Calculated properties

| Formula | Symmetry | Case | Functional | Remark | Result | lab value |
|---|---|---|---|---|---|---|
| TaNO | C2/m | Bi substituting for Ta (next to 4 N and 2 O), 1 in 16 | r2SCAN+rVV10 | - | calculated largest gap near E$_{F}$ 1.677 eV; calculated energy separation between the highest filled and lowest empty states 1.677 eV | undoped TaNO (C2/m): band gap 2.03 eV (powder, optical) |
| damiaoite (In$_{2}$Pt) | - | - | SG4 | - | N(E) within ~0.4 eV of E$_{F}$ 0.378 states/eV per atom | - |
| Pt$_{2}$RhRu$_{3}$ | P3m1 | - | r2SCAN meta-GGA | - | formation energy from the elements -0.01 eV atom⁻¹ | - |
| Ta5Rh | Cmmm | (010) surface, 6.8 Å film | r2SCAN meta-GGA | - | N(E) within ~0.2 eV of E$_{F}$ 0.993 states/eV per atom | - |
| In$_{4}$P$_{3}$Sb | P1 | neutral vacancy on the In sublattice (site 1 of 4), 32-atom cell, from the pure elements | r2SCAN+rVV10 | doubtful: it includes the strain energy of another functional's geometry | defect formation energy 2.57 eV | - |
| BrISc | P2$_{1}$/m | sheet, 1 layer | mBEEF | - | E$_{vac}$ − E$_{F}$ 3.41 eV | - |
| FeNbSi$_{2}$Y$_{2}$ | P$\bar{4}$m2 | Ru incorporated on the Fe sublattice, 1 in 4 | DFT (PBEsol) | - | substitutional energy -0.58 eV | - |
| Ca$_{2}$InPd | P4/mmm | - | r2SCAN meta-GGA | - | N(E) within ~0.4 eV of E$_{F}$ 0.495 states/eV per atom | - |
| BiCaPd | - | (110) film, about 7 Å thick, with Y for the outermost Ca | DFT-LDA | - | E$_{vac}$ − E$_{F}$ 4.30 eV | - |
| Ag$_{3}$TiZn$_{12}$ | P4/mmm | - | r2SCAN meta-GGA | - | N(E) within ~0.4 eV of E$_{F}$ 0.314 states/eV per atom | - |
| CrMnRuSb | F-43m | - | DFT (PBEsol) | doubtful | atomic volume 14.2 Å^3/atom | - |
| orthorhombic lanthanum cuprate | - | Te incorporated on the Cu sublattice, 1 in 4 | r2SCAN meta-GGA | - | N(E) within ~0.4 eV of E$_{F}$ 0.111 states/eV per atom | - |